Simulation summary

GGA-PBE gives the (10-10) surface of PtTe2 (space group P-3m1) (14.0 Å film) an E<sub>vac</sub> − E<sub>F</sub> of 4.4 eV. In experiments on PtTe2 (1T, P-3m1), the work function is 4.65 eV (single crystal, (001) face, ultraviolet photoelectron spectroscopy).

GGA-PBE gives a two-dimensional crystal of HfSrSe<sub>6</sub> (remark: doubtful) an E<sub>vac</sub> − E<sub>F</sub> of 4.8 eV.